DFT results

trigonal KOsAlH₆ [P312]
functional: HSE06 hybrid DFT
length of lattice vector a: 4.435 Å
c-axis length: 6.098 Å
crystal density: 4.193 g/cm^3
mean distance to the closest neighbouring atom: 1.815 Å

orthorhombic AgCoTiO₄ [Pnma]
functional: PBE+U
length of lattice vector a: 9.624 Å
unit-cell edge length b: 6.621 Å
c-axis length: 5.346 Å

orthorhombic HfSi₂O₆ [C222], at 5 gigapascals
functional: r2SCAN meta-GGA
length of lattice vector a: 5.097 Å
unit-cell edge length b: 9.600 Å
c-axis length: 5.906 Å
crystal density: 3.800 g/cm^3
mean distance to the closest neighbouring atom: 1.634 Å

rhombohedral Mn₃WO₆ [R-3]
functional: r2SCAN meta-GGA
remark: not the ground state
length of lattice vector a: 8.867 Å
c-axis length: 10.44 Å
crystal density: 6.230 g/cm^3
mean distance to the closest neighbouring atom: 1.973 Å
lab value: a = 8.893, c = 10.478 Å (diffraction)

trigonal ZrTaC₂ [P-3m1]
functional: r2SCAN meta-GGA
length of lattice vector a: 3.238 Å
c-axis length: 15.88 Å
crystal density: 10.23 g/cm^3
mean distance to the closest neighbouring atom: 2.274 Å

Ga4GeSb2Te [Fmm2], I-42m order
functional: r2SCAN meta-GGA
length of lattice vector a: 8.555 Å
unit-cell edge length b: 8.571 Å
c-axis length: 12.10 Å
crystal density: 5.410 g/cm^3
mean distance to the closest neighbouring atom: 2.537 Å

orthorhombic LaAuSbBi [Pmm2], ε_[001] = -1%, uniaxial
functional: r2SCAN meta-GGA
length of lattice vector a: 4.575 Å
unit-cell edge length b: 4.577 Å
c-axis length: 10.42 Å
crystal density: 10.15 g/cm^3
mean distance to the closest neighbouring atom: 3.079 Å
shortest Bi–X distance (X in the first shell): 2.973 Å

K3TaSeTe3 [R3m]
functional: DFT (PBEsol)
length of lattice vector a: 11.95 Å
c-axis length: 6.974 Å
crystal density: 4.387 g/cm^3
mean distance to the closest neighbouring atom: 2.781 Å